Calculated properties

r²SCAN gives NiAg<sub>4</sub>Al<sub>5</sub> [P4/mmm, No. 123] a near-Fermi-level density of states (DOS, window half-width ≈ 0.2 eV) of 0.297 states/eV per atom.
r²SCAN+SOC gives ordered Zn<sub>0.5</sub>Hg<sub>0.5</sub>Te [P3m1, No. 156] (biaxially strained by +3% in the (11-20) plane, cell otherwise fixed) a strain-induced change in total energy of 16.98 meV/atom and an average in-plane stress (tensile positive) of 2.678 GPa.
LDA predicts that Ru<sub>2</sub>PtPd [P4/mmm, No. 123] has a lowest zone-center optical phonon frequency (negative if imaginary) of 127.1 cm-1.
As measured, GeO2 (rutile, P42/mnm) has a band gap of 4.68 eV. r²SCAN predicts that GeO<sub>2</sub> [I4<sub>1</sub>/amd, No. 141] has a calculated lowest direct band-gap energy E<sub>dir</sub> of 3.791 eV.
LDA gives WMoRh2 [Pmm2] a calculated electronic band gap of 0.00 eV.
rev-vdW-DF2 gives anti-CdCl2-type Y<sub>2</sub>C (remark: without LO-TO splitting) a highest phonon wavenumber at q = 0 (without LO–TO splitting) of 365 cm-1.
Experimentally, MoB (Cmcm) has a = 3.142, b = 8.496, c = 3.072 Å (on the paper's own axes). Experimentally, unstrained MoB (β, Cmcm) has a density of 8.4 g/cm³. r²SCAN predicts that orthorhombic MoB (-0.5% (010) biaxial strain) has a length of lattice vector a of 3.130 angstrom, a unit cell dimension b of 8.531 angstrom, a cell length c of 3.067 angstrom, a density ρ of 8.659 g/cm^3, an average nearest-neighbor distance of 2.074 angstrom and a shortest center-to-vertex distance in the B coordination polyhedron of 1.839 angstrom.
AM05 gives Na<sub>2</sub>CdGeTe<sub>2</sub>Se<sub>2</sub> [C2, No. 5] (keeping the Ag<sub>2</sub>CdGeTe<sub>2</sub>Se<sub>2</sub> lattice) a calculated electronic band gap of 0.90 eV.
r²SCAN predicts that AlGa<sub>2</sub>Ge [P4/mmm, No. 123] has a near-Fermi-level density of states (DOS, window half-width ≈ 0.2 eV) of 0.355 states/eV per atom, a direction-averaged ω<sub>p</sub> of 11.50 eV, a Drude plasma frequency for light polarized in the basal plane of 11.14 eV, an ω<sub>p</sub> ∥ c of 12.19 eV, a (ρλ)_avg over directions of 6.003 10⁻¹⁶ Ω m² and a basal-plane ρλ of 6.346 10⁻¹⁶ Ω m².
SG4 gives Li<sub>2</sub>Pb [Cmcm, No. 63] a near-Fermi-level density of states (DOS, window half-width ≈ 0.2 eV) of 0.273 states/eV per atom.
HSE06 gives Ca<sub>2</sub>YAgSe<sub>4</sub> [P2/m, No. 10] an average distance between Ca and its 6 nearest neighbours of 2.956 angstrom.
TASK gives ordered AgIn<sub>0.5</sub>Ga<sub>0.5</sub>S<sub>2</sub> [I-42m, No. 121] a calculated lowest direct band-gap energy E<sub>dir</sub> of 1.615 eV.
r²SCAN+rVV10 predicts that AuNi₂CuN [P4/mmm] has a near-Fermi-level density of states (DOS, window half-width ≈ 0.2 eV) of 0.476 states/eV per atom.
AM05 gives ordered CuIn<sub>0.5</sub>Al<sub>0.5</sub>S<sub>2</sub> [I-42m, No. 121] (uniaxially strained by -4.5% along [001]) (remark: without LO-TO splitting) a highest phonon wavenumber at q = 0 (without LO–TO splitting) of 442 cm-1.
HSE06 gives ordered In<sub>0.5</sub>Ga<sub>0.5</sub>P<sub>0.5</sub>As<sub>0.5</sub> [R3m, No. 160] (-3% (0001) biaxial strain) a lowest zone-center optical phonon frequency (negative if imaginary) of 43.83 cm-1.
GGA-PBEsol gives Cr<sub>8</sub>NiPd [Cmmm, No. 65] (remark: doubtful) a volume per atom of 11.5 Å^3/atom.